First-principles data

rhombohedral intermetallic Mg4Pd3Au [R-3m] by LAK (remark: doubtful: it includes the strain energy of another functional's geometry) -> formation energy from the elements -0.61 eV/atom
BaLi2HfSe4 [I-42m] by PET-OMAD-S (machine-learned potential) -> formation energy from the elements -1.42 eV/atom
triclinic cadmium tin mercury telluride (Cd2Sn2HgTe5) [P-1], P-1 order with 44% unlike pairs by hybrid DFT (HSE06) (remark: doubtful: it includes the strain energy of another functional's geometry) -> formation energy from the elements -0.28 eV/atom
monoclinic intermetallic NbNi3 [P21/m] by MACE-MPA-0 (machine-learned potential) -> formation energy from the elements -0.29 eV/atom; vs observed: NbNi3 (Pmmn): formation enthalpy = -130 kJ/mol (give or take 0.049, by calorimetry)
orthorhombic intermetallic Ni2MnFe [Pmmm] by MACE-MPA-0 (machine-learned potential) -> formation energy from the elements -0.05 eV/atom
triclinic C6H11NSe5 [P1] by rVV10 -> formation energy from the elements 0.06 eV/atom
Co2AuSn [P4/mmm] by DFT (PBEsol) -> formation energy from the elements 0.09 eV/atom
monoclinic C5H5ClIN [P21/m] by r2SCAN+D3(BJ)-ATM -> formation energy from the elements -0.17 eV/atom
orthorhombic lutetium indium oxide (LuInO3) [Cmc21] by MACE-MPA-0+D3(BJ) (machine-learned potential) (remark: doubtful) -> formation energy from the elements -2.77 eV/atom
trigonal CaPAsO6 [P312] by hybrid DFT (HSE06) -> formation energy from the elements -2.17 eV/atom
tetragonal intermetallic MnFeAl [I4mm] by r2SCAN-L (remark: doubtful: it includes the strain energy of another functional's geometry) -> formation energy from the elements -0.15 eV/atom
tetragonal intermetallic LuMn2Al5 [I4/mmm] by DFT (r2SCAN) -> formation energy from the elements -0.37 eV/atom
monoclinic C5H5I3GaN [P21/c] by r2SCAN+D3(BJ) -> formation energy from the elements -0.31 eV/atom
cubic BaSrYFeO6 [F-43m] by DFT (PBEsol) -> formation energy from the elements -2.58 eV/atom
tetragonal intermetallic Ti2CoAg [I4/mmm] by DFT (r2SCAN) (remark: doubtful) -> formation energy from the elements 0.04 eV/atom
Cd2EuSb2 [P-3m1] by MACE-MPA-0 (machine-learned potential) -> formation energy from the elements -0.51 eV/atom